Calculated properties

compound, method, calculated band gap [eV], measured
γ-bismuth tin oxide, HSE06@PBE, 3.84, "Bi2Sn2O7 (phase not stated): optical gap = 2.79 eV (powder, direct-transition Tauc plot, UV-vis diffuse reflectance)"
B4 magnesium monoxide, GGA-PBEsol, 3.39, MgO (Fm-3m): band gap = 7.8 eV